{"compound": "BaIrRhSi2", "space_group": "I-4m2, tetragonal", "system": "neutral antisite Ir on the Si sublattice (IrSi), pure-element reservoirs, 25-atom supercell", "method": "vdW-DF-cx", "remark": "doubtful: it includes the strain energy of another functional's geometry", "ΔE_f [eV]": 2.73}
{"compound": "Gd3SbO3", "space_group": "C2/m, monoclinic", "system": "Ba atom occupying a Gd lattice site (BaGd) (site 2 of 3), with 8.33% barium", "method": "DFT-r2SCAN", "remark": "not the ground state", "N(E) within ~0.4 eV of E_F [states/eV per atom]": 0.066, "spin polarization around the Fermi energy [%]": -4.85, "highest spin magnetic moment among all atomic sites [μ_B]": 6.925}
{"compound": "MgLaCu2", "system": "(10-10) slab, around 8 angstroms thick, outermost copper swapped out for cobalt", "method": "HSE03", "computed energy band gap [eV]": 0.00}
{"compound": "InGaS3", "space_group": "P6_1, hexagonal", "method": "DFT-HSE06", "computed largest spacing between adjacent energy levels near the Fermi level [eV]": 3.210, "computed energy separation between the highest filled and lowest empty states [eV]": 3.210, "experiment": "band gap 2.73 eV (imaging spectroscopic ellipsometry)"}
{"compound": "K2AgVCl6", "space_group": "P-3m1", "system": "(10-10) surface, 11.9 Å film", "method": "DFT-PBEsol", "workfunction [eV]": 4.47}
{"compound": "ZrTa2NbN4(110) slab", "space_group": "P4mm, tetragonal", "system": "t_film = 8.8 Å", "method": "DFT-PBEsol", "workfunction [eV]": 2.90}
{"compound": "hexagonal yttria", "space_group": "P-3m1, trigonal", "system": "As atom occupying an O lattice site (AsO) (4-fold site), with 11.1% arsenic", "method": "WC", "total spin moment per cell [μ_B]": 0.999, "highest spin magnetic moment among all atomic sites [μ_B]": 0.208}
{"compound": "Ga2TeSe", "space_group": "Pnma, orthorhombic", "system": "2D sheet, 2-layer-thick film", "method": "HSE06+D3", "conduction-band effective mass [m_0]": 0.18}
{"compound": "Pb4Cd3SnSe8", "space_group": "Pm, monoclinic", "system": "neutral Li interstitial (Li_i), pure-element reservoirs, 32-atom supercell", "method": "SCAN", "remark": "doubtful: it includes the strain energy of another functional's geometry", "ΔE_f [eV]": -0.51}
{"compound": "Mg2Al3GaO8", "space_group": "R-3m", "method": "DFT-PBEsol", "aggregate shear-wave velocity V_S [km/s]": 4.845, "θ_D from elastic constants [K]": 752.9}
{"compound": "Sc2GaAlN4", "space_group": "C2/m", "method": "DFT-PBEsol", "remark": "doubtful", "conduction-band effective mass [m_0]": 0.43}
{"compound": "SrRuFeGe2", "space_group": "I-4m2", "method": "r2SCAN+rVV10", "N(E) within ~0.4 eV of E_F [states/eV per atom]": 0.458, "spin polarization around the Fermi energy [%]": -14.87, "highest spin magnetic moment among all atomic sites [μ_B]": 2.662}
{"compound": "TiSnSe4", "space_group": "P-1", "system": "Hf substituting for Sn, 1 in 4", "method": "TM", "remark": "doubtful: the cells may differ in a second way, such as a distortion that only some of them made, so their differences needn't come from the stated change", "N(E) within ~0.4 eV of E_F [states/eV per atom]": 0.272}
{"compound": "Mg5S3TeSe", "space_group": "Imm2, orthorhombic", "method": "DFT-PBEsol", "hole effective mass (harmonic mean over directions) [m_0]": 0.387, "G_VRH [GPa]": 45.29, "Hill Young's modulus E_H [GPa]": 110.9, "maximum zone-centre vibrational frequency of the computational cell [1/cm]": 335.1, "mixing enthalpy with respect to Immm Mg5S3Se2 and Immm Mg5S3Te2 [meV atom⁻¹]": 11.73, "Poisson's ratio (Hill)": 0.224}
{"compound": "Nb8Au(100) slab", "space_group": "I4/mmm, tetragonal", "system": "t_film = 4.8 Å", "method": "SOGGA", "workfunction [eV]": 3.66}
{"compound": "Cu3ZnAl2", "space_group": "Imma, orthorhombic", "method": "PET-OMAD-S (machine-learned potential)", "heat of formation [eV atom⁻¹]": -0.17}